Simulation summary

Ti2Fe2Ir2SnAl [P-4m2], -2% uniaxial strain along [110] | HSE06 hybrid DFT | atomic volume 13.9 Å³/atom
Li2NiBr5 [Cm] | DFT (PBEsol) | atomic volume 24.5 Å³/atom
C2H6O6 [P21/c] | rVV10 | atomic volume 8.2 Å³/atom [expt.: volume = 8.74 Å³/atom (100 K, diffraction)]
CoNiCl6 [P-31m] | r2SCAN+rVV10 | atomic volume 21.2 Å³/atom
CaLaAuSSe2 [Cmcm], at 2 GPa | DFT (PBEsol) | atomic volume 23.1 Å³/atom
AlB4NP4 [R3m] | HISS | atomic volume 11.8 Å³/atom
S [I4/mmm], at 1 GPa | optB88-vdW | atomic volume 21.7 Å³/atom [expt.: S (Fddd) at ambient pressure: volume = 25.52 Å³/atom (diffraction)]
La2ScSn2 [Immm] | DFT (PBEsol) | atomic volume 29.5 Å³/atom
Hf4Pd5In [P4/mmm] | SevenNet-l3i5 (machine-learned potential) | atomic volume 18.6 Å³/atom
TaIr3Al2 [P4/mmm], at 10 GPa | HSE12s+SOC | atomic volume 13.5 Å³/atom
Ba2SrWO6 [C2/m] | PET-MAD-S 1.6 (machine-learned potential) | atomic volume 15.8 Å³/atom
Zr4SiN5 [R-3m] | BEEF-vdW | atomic volume 11.4 Å³/atom
C6H10O6 [C2], at 6 GPa | r2SCAN+D3(BJ) | atomic volume 7.2 Å³/atom
CsCl-type SrSe [Pm-3m] | r2SCAN meta-GGA | atomic volume 27.6 Å³/atom [expt.: SrSe (Fm-3m): volume = 30.23 Å³/atom (diffraction)]
Ta2MnCuPt12 [I4/mmm], +0.5% biaxial strain in the (001) plane | PET-OMat-S (machine-learned potential) | atomic volume 15.5 Å³/atom
LaBi2 [Pnma] | DFT (PBEsol) | atomic volume 30.8 Å³/atom
Ba3Sr3Zn2CdGe3 [Imm2] | DFT (PBEsol) | atomic volume 29.9 Å³/atom
Na2AuCuSe2 [C2/m] | DFT-LDA | atomic volume 23.3 Å³/atom
Cu4UO5 [I4/m] | r2SCAN meta-GGA | atomic volume 11.8 Å³/atom
B4NP2As [P3m1], at 7.5 GPa | DFT (PBEsol) | atomic volume 10.3 Å³/atom
CrPt2Cu [P4/mmm] | HSE06 hybrid DFT | atomic volume 14.0 Å³/atom
Y6In2N [Fm-3m] | r2SCAN meta-GGA | atomic volume 25.5 Å³/atom
TiAlMo5 [Fmm2], at 3 GPa | PET-OMAD-S (machine-learned potential) | atomic volume 15.0 Å³/atom
YPd5Al2 [I4/mmm], at 10 GPa | DFT (PBEsol) | atomic volume 14.6 Å³/atom
chalcopyrite MgSiP2, -0.5% uniaxial strain along [100] | PET-OMAD-S (machine-learned potential) | atomic volume 20.7 Å³/atom [expt.: unstrained MgSiP2 (I-42d): volume = 20.65 Å³/atom (diffraction)]
UPt2In [I4/mmm], +2% biaxial strain in the (001) plane | r2SCAN meta-GGA | atomic volume 20.3 Å³/atom
Ca3CdNb2O9 [P-3m1] | DFT (PBEsol) | atomic volume 13.7 Å³/atom
Mo3As [Pm-3n] | DFT (PBEsol) | atomic volume 14.8 Å³/atom
NiFe [Pm-3m] | MACE-MPA-0 (machine-learned potential) | atomic volume 11.7 Å³/atom [expt.: NiFe (P4/mmm): volume = 11.49 Å³/atom (diffraction)]
BaAgCu2 [R-3m] | DFT (PBEsol) | atomic volume 22.8 Å³/atom
Ag3TaSSe3 [R3m], +2% biaxial strain in the (11-20) plane | DFT (PBEsol) | atomic volume 28.5 Å³/atom
SnPb4Se5 [R-3m], +2.4% uniaxial strain along [1-100] | DFT (PBEsol) | atomic volume 28.2 Å³/atom